Simulation summary

DFT (PBE) run on MgLa4Mn [F-43m, #216] finished: a-axis lattice constant = 14.37 Å
DFT (PBE) run on kesterite Cu2ZnSnSe4 [I-4, #82] finished: a-axis lattice constant = 5.769 Å, unit-cell parameter c = 11.53 Å, mass per unit volume = 5.426 g/cm³, mean nearest-neighbour distance = 2.468 Å, shortest center-to-vertex distance in the Zn coordination polyhedron = 2.498 Å, distance from zinc to the furthest atom in its first coordination sphere = 2.498 Å; vs experiment: a = 5.681 Å (tetragonal), density = 5.67 g/cm³
PBE+U run on NaFeCrF6 [P1, #1] finished: a-axis lattice constant = 4.888 Å, lattice parameter b = 9.163 Å, unit-cell parameter c = 9.189 Å
r2SCAN meta-GGA run on SrZn2Ge2 [I4/mmm, #139], biaxially strained by +1% in the (001) plane finished: a-axis lattice constant = 4.430 Å, unit-cell parameter c = 10.46 Å, mass per unit volume = 5.885 g/cm³, mean nearest-neighbour distance = 2.725 Å, shortest center-to-vertex distance in the Sr coordination polyhedron = 3.378 Å, distance from strontium to the furthest atom in its first coordination sphere = 3.426 Å; vs experiment: unstrained SrZn2Ge2 (I4/mmm): a = 4.37, c = 10.61 Å
DFT (PBE) run on NbZrCrN3 [I4mm, #107], biaxially strained by -0.5% in the (001) plane finished: a-axis lattice constant = 3.126 Å, unit-cell parameter c = 13.24 Å, mass per unit volume = 7.136 g/cm³, mean nearest-neighbour distance = 2.091 Å, shortest center-to-vertex distance in the Zr coordination polyhedron = 2.117 Å, distance from zirconium to the furthest atom in its first coordination sphere = 2.337 Å
DFT (PBE) run on Co2NiSi6 [P-3m1, #164], uniaxial strain ε = -1.2% along [0001] finished: a-axis lattice constant = 3.811 Å, unit-cell parameter c = 9.257 Å, mass per unit volume = 4.920 g/cm³, mean nearest-neighbour distance = 2.300 Å, shortest center-to-vertex distance in the Si coordination polyhedron = 2.276 Å, distance from silicon to the furthest atom in its first coordination sphere = 2.703 Å
DFT (PBE) run on Co3Ag3Ga2 [Pmmm, #47] finished: a-axis lattice constant = 3.908 Å, lattice parameter b = 4.010 Å, unit-cell parameter c = 7.435 Å, mass per unit volume = 9.120 g/cm³, mean nearest-neighbour distance = 2.596 Å
DFT (PBEsol) run on LuReNiAl [F-43m] finished: a-axis lattice constant = 6.271 Å, mass per unit volume = 12.04 g/cm³, mean nearest-neighbour distance = 2.715 Å, shortest center-to-vertex distance in the Al coordination polyhedron = 2.715 Å, distance from aluminum to the furthest atom in its first coordination sphere = 2.715 Å
DFT (PBEsol) run on AlSb, sheet finished: a-axis lattice constant = 3.333 Å, mean nearest-neighbour distance = 2.797 Å, height difference Δz between the highest and lowest atoms = 6.192 Å
DFT (PBEsol) run on CuPt-ordered GaAlAs2 [R3m, #160], uniaxial strain ε = +1.2% along [0001] finished: a-axis lattice constant = 4.013 Å, unit-cell parameter c = 19.93 Å, mass per unit volume = 4.418 g/cm³, mean nearest-neighbour distance = 2.465 Å, shortest center-to-vertex distance in the Ga coordination polyhedron = 2.468 Å, distance from gallium to the furthest atom in its first coordination sphere = 2.482 Å
DFT (PBE) run on CuTlO2 [R-3m, #166], at 6 gigapascals finished: a-axis lattice constant = 3.057 Å, unit-cell parameter c = 19.85 Å, mass per unit volume = 9.305 g/cm³, mean nearest-neighbour distance = 2.094 Å
DFT (PBEsol) run on BaCuHfO4 [I4mm, #107], at 8 gigapascals finished: a-axis lattice constant = 3.730 Å, mass per unit volume = 8.399 g/cm³, mean nearest-neighbour distance = 2.052 Å, avg. NN distance at the Hf site (4 neighbors) = 2.079 Å